Calculated properties

Within RPBE, C14 TiCr2 in No. 194 is found to have an elastic stiffness coefficient c33 of 281 GPa, an elastic stiffness coefficient c44 of 57.5 GPa and an elastic stiffness coefficient c66 of 85.2 GPa. Within DFT-PBEsol, AlB2-type ZrB2 is found to have an elastic stiffness coefficient c33 of 453 GPa, an elastic stiffness coefficient c44 of 266 GPa and an elastic stiffness coefficient c66 of 264 GPa. When ZrB2 (P6/mmm) is measured, the C33 is 436 GPa (single crystal, 300 K, rectangular parallelepiped resonance), the C44 is 247.5 GPa (single crystal, 300 K) and the C66 is 255.4 GPa (single crystal, 300 K, rectangular parallelepiped resonance).